Computed values

Rb3P7 in P-3 | DFT-HSE06 | calculated band-gap energy 2.9 eV
Sr2GaNbO6 in I4/m | DFT-HSE06 | calculated band-gap energy 5.0 eV [measured: band gap = 3.8 eV (powder, diffuse reflectance)]
GaB31N32 in P-43m | DFT-HSE06 | calculated band-gap energy 5.7 eV
Ca3Ag8PbV16O48 in P422 | r²SCANh | calculated band-gap energy 3.0 eV
AgReN2 in P-6m2 | DFT-HSE06 | calculated band-gap energy 1.1 eV
NiSbO4 in I41md | DFT-r2SCAN | calculated band-gap energy 0.0 eV
Zr15Ni16Sn14Sb2 in Fmm2 | DFT-r2SCAN | calculated band-gap energy 0.0 eV
BaVO2(SeO3)F in Pbca | DFT-HSE06 | calculated band-gap energy 4.6 eV
PdGaSn in F-43m | DFT-r2SCAN | calculated band-gap energy 0.0 eV
Sr2AgP in R-3m | DFT-HSE06 | calculated band-gap energy 1.1 eV
CdAs2O6 in P-31m | DFT-r2SCAN | calculated band-gap energy 3.1 eV
Hf5In2B8 in P-6m2 | DFT-PBEsol | calculated band-gap energy 0.0 eV
BeAlVO4 in P4122 | DFT-HSE06 | calculated band-gap energy 1.7 eV
Zn7B36N36 in Cm | DFT-HSE06 | calculated band-gap energy 0.0 eV
MnIrTe4 in P2/m | DFT-r2SCAN | calculated band-gap energy 0.0 eV
CuBeGa2Si3BN8 in Pc | DFT-HSE06 | calculated band-gap energy 3.9 eV
Mg4Sb2O9 in P-3c1 | DFT-HSE06 | calculated band-gap energy 4.9 eV
AgHg2GaTe4 in I-42m | HSE06+D3 | calculated band-gap energy 0.7 eV
ilmenite CdSnO3 in R-3 | DFT-HSE06 | calculated band-gap energy 2.8 eV [measured: band gap = 3.07 eV (ilmenite)]
ScAlTeS2 in C2/m | HSE06+D3 | calculated band-gap energy 2.3 eV
HfSn2GeO8 in I-42m | DFT-HSE06 | calculated band-gap energy 3.9 eV
La2TeO6 in P21 | DFT-r2SCAN | calculated band-gap energy 3.9 eV [measured: La2TeO6 (P212121): optical gap = 4.3 eV (roughly, at an unstated temperature, from a diffuse-reflectance Tauc plot, on a powder)]
Na2MoO4 in R-3 | DFT-r2SCAN | calculated band-gap energy 5.1 eV [measured: Na2MoO4 (Fd-3m): optical gap = 4.57 eV (absorption edge from [F(R)hv]^2 plot, UV-Vis diffuse reflectance)]
Hg4CdTe5 in P3m1 | DFT-HSE06 (remark: without spin-orbit coupling) | calculated band-gap energy 0.2 eV [measured: Hg4CdTe5 (alloy, F-43m): band gap = 0.15 eV (295 K, standard empirical value)]